Crystal	Space group	Case	observed	Functional	Remark	Maximum zone-center phonon frequency (no LO-TO splitting) [cm⁻¹]
AlH₃	Pnnm	-	-	DFT-PBEsol	without LO-TO splitting	2024
Na₂MgSe₂	Ibam	ε_[001] = -1.2%, uniaxial	-	DFT-PBEsol	without LO-TO splitting	362
Ba₂ZrTiO₆	Fm-3m	-	-	DFT-PBEsol	without LO-TO splitting	771
zinc-blende ZnS	F-43m	+1.5% shear strain between [001] and [110]	unstrained ZnS (F-43m): highest zone-centre phonon = 277 cm⁻¹ (Raman scattering at room temperature)	PET-MAD-S 1.6 (machine-learned potential)	without LO-TO splitting	279